DFT results

## TiTaW4 [Cmmm]
DFT-r2SCAN results
unit-cell parameter a: 4.487 Å
unit-cell parameter b: 9.649 Å
lattice constant c: 4.492 Å
theoretical density: 16.46 g cm⁻³
average distance from each atom to its closest neighbor: 2.727 Å

## Sr2MnO2Cl2 [I4/mmm], +1.6% uniaxial strain parallel to [001]
DFT-r2SCAN results
unit-cell parameter a: 4.144 Å
lattice constant c: 15.38 Å
theoretical density: 4.190 g cm⁻³
average distance from each atom to its closest neighbor: 2.440 Å
smallest first-neighbour distance of manganese: 2.072 Å
maximum first-shell Mn–neighbour separation r_max: 2.072 Å
experiment: unstrained Sr2MnO2Cl2 (I4/mmm): a = 4.092, c = 14.938 Å (150 K, neutron powder diffraction)

## Co2WSi2 [Fmmm]
DFT-r2SCAN results
unit-cell parameter a: 4.966 Å
unit-cell parameter b: 4.967 Å
lattice constant c: 9.822 Å
theoretical density: 9.810 g cm⁻³
average distance from each atom to its closest neighbor: 2.298 Å
average nearest-neighbor distance around W (CN = 16): 2.878 Å

## ErWO4 [Cmmm]
DFT-PBEsol results
remark: doubtful
unit-cell parameter a: 6.834 Å
unit-cell parameter b: 6.994 Å
lattice constant c: 3.226 Å